First-principles data

According to r²SCAN, Ba2InO3F (space group P4/nmm) has a static permittivity of 20.2.
According to HSEsol, ScTiZr6Cu4 (space group I4mm) (+2.4% biaxial strain in the (001) plane) has a volume of 18.8 Å³/atom.
According to HSE12s, ErIrSi3 (space group I4mm) has a density of states within about 0.2 eV of the Fermi level of 0.891 states/eV per atom, a spin polarisation near the Fermi level of -74.88 % and a largest spin moment on one atom of 2.429 μB.
At the PBEsol level, Cu2ZnSnSe2S2 (space group Fmm2) (1 + 1 superlattice) shows a highest zone-centre vibration of the computed cell of 308.4 cm⁻¹.
At the r²SCAN level, BaPdGe3 (space group I4mm) (-3% uniaxial strain along [110]) (remark: without LO-TO splitting) shows a top optical phonon of 208 cm-1.
According to r²SCAN0+SOC, MgIn2SeS3 (space group P1) (+1.2% uniaxial strain along [100]) has a calculated smallest direct gap of 3.630 eV.
At the SCAN level, L10 PtMn (+2.25% biaxial strain in the (110) plane) shows a density of states within about 0.4 eV of the Fermi level of 0.356 states/eV per atom and a largest spin moment on one atom of 4.052 μB. Measurements on unstrained PtMn (tetragonal, P4/mmm) find an ordered moment of 4.3 μB (for Mn, 290 K).
At the vdW-DF2 level, LiAuH2 (space group R-3m) shows an elastic constant C13 of 15.77 GPa, an elastic constant C33 of 81.28 GPa, an elastic constant C44 of 14.50 GPa, a Poisson's ratio (Hill average) of 0.278, a longitudinal speed of sound in a polycrystal of 2.624 km/s and a transverse speed of sound in a polycrystal of 1.455 km/s.
According to r²SCAN, Mg3HgZn2S2Se4 (space group P1) has a mean electron mass of 0.18 m_e.
At the GW (G₀W₀@PBEsol) level, chalcopyrite magnesium silicon arsenide (space group I-42d) shows a calculated band gap of 1.70 eV. In experiments on MgSiAs2 (I-42d), the band gap is 1.83 eV.
According to PBEsol, NaAuF4 (sodium tetrafluoroaurate) (space group I4/mcm) has a highest zone-centre vibration of the computed cell of 572.6 cm⁻¹.
At the AM05 level, CaGaInS4 (space group P4/nbm) (remark: doubtful: it includes the strain energy of another functional's geometry) shows an energy of formation of -0.94 eV/atom.